Simulation summary

cubic PaPtGa in No. 216 by r2SCAN => volume 22.6 Å³ per atom
cubic RuBe₂Si in No. 216 by r2SCAN => volume 10.7 Å³ per atom
Hg2MnTe3 in Imm2 by r2SCAN => volume 33.9 Å³ per atom
monoclinic La₂NiMnO₆ in No. 14 by r2SCAN+U => volume 11.7 Å³ per atom
triclinic LaBiTc₂O₁₀ in No. 1 by r2SCANh => volume 15.8 Å³ per atom
trigonal WBSe₃ in No. 164 by r2SCAN+rVV10 => volume 18.9 Å³ per atom
hexagonal La2O3 in P-3m1 by r2SCAN => volume 16.4 Å³ per atom [experiment: La2O3 (Ia-3): volume = 18.62 Å³/atom (diffraction)]
ZnHfF6 in R-3 by r2SCAN => volume 14.5 Å³ per atom
orthorhombic Y₄NiN₃ in No. 63 by r2SCAN => volume 15.9 Å³ per atom
orthorhombic LaTaO₄ in No. 29 by r2SCAN => volume 13.6 Å³ per atom [experiment: LaTaO4 (Cmc21): volume = 13.61 Å³/atom (diffraction)]
tetragonal ZrTiIr₂As₂ in No. 115 by HSE06 => volume 17.9 Å³ per atom
Ga3Al3O8 in Cm by r2SCAN => volume 12.0 Å³ per atom
Li2In2AlGe2As in Imm2 by r2SCAN => volume 21.6 Å³ per atom
MgRhIn in Fdd2 by r2SCAN => volume 17.1 Å³ per atom
tetragonal PdIBr in No. 92 by r2SCAN => volume 31.0 Å³ per atom
Cu3Ge in P63cm by r2SCAN => volume 12.9 Å³ per atom
Ba8Bi3C6H6Te3I4F15 in P3 by rev-vdW-DF2 => volume 20.9 Å³ per atom
cubic ScRu₂Ga in No. 225 by r2SCAN => volume 14.8 Å³ per atom
Cu6Cd3Sb4S12 in R3 by HSE06 => volume 22.1 Å³ per atom
orthorhombic BeGeN₂ in No. 26 by HSEsol => volume 9.0 Å³ per atom
hexagonal MgAlB₄ in No. 191 by r2SCAN => volume 8.9 Å³ per atom
rhombohedral LaCu₃Mo₆As₂S₆ in No. 148 by r2SCAN => volume 17.1 Å³ per atom
orthorhombic Cs₃AuSi₄ in No. 59 by HSE06 => volume 35.7 Å³ per atom
monoclinic Be₆Al₆C₃Se₅S₄ in No. 3 by r2SCAN => volume 16.0 Å³ per atom
NiRh3O6 in R3 by r2SCAN => volume 10.3 Å³ per atom
trigonal CaI₂ in No. 164 by r2SCAN+rVV10 => volume 40.2 Å³ per atom
tetragonal Y₄SiS₃ in No. 139 by r2SCAN => volume 22.2 Å³ per atom
Cd2ZnI6 in P-31m by r2SCAN => volume 36.9 Å³ per atom
monoclinic BONH₂ in No. 14 by HSE06+D3 => volume 8.3 Å³ per atom
cubic Nb₃Au in No. 221 by r2SCAN => volume 17.7 Å³ per atom [experiment: Nb3Au (Pm-3n): volume = 17.73 Å³/atom (diffraction)]
orthorhombic Ni₅BeGeSi in No. 38 by r2SCAN => volume 10.5 Å³ per atom
orthorhombic Ti₃TaFe₂NiIrAs₄ in No. 25 by r2SCAN => volume 15.4 Å³ per atom